DFT (LDA) gives CaGaAlSe2S2 [P2_1] an atomic volume of 23.4 Å^3/atom. hybrid DFT (HSE06) gives RuRhP [F-43m] an atomic volume of 13.7 Å^3/atom. r2SCAN+rVV10 gives ε-InSe (+1.5% uniaxial strain along [11-20]) an atomic volume of 29.6 Å^3/atom. DFT-PBEsol predicts that BaSrLa4Cd2O10 [I422] has an atomic volume of 15.8 Å^3/atom. DFT (r2SCAN) predicts that YScIn2N4 [C2/m] has an atomic volume of 12.8 Å^3/atom. DFT-PBEsol predicts that NbCoMo4 [Cmm2] has an atomic volume of 14.8 Å^3/atom. r2SCAN+SOC predicts that beta-W (+1% uniaxial strain along [110]) has an atomic volume of 16.2 Å^3/atom. Experiment gives unstrained W (Pm-3n) a volume of 16.42 Å³/atom (diffraction). DFT (r2SCAN) predicts that Ge2C [Imm2] has an atomic volume of 15.0 Å^3/atom.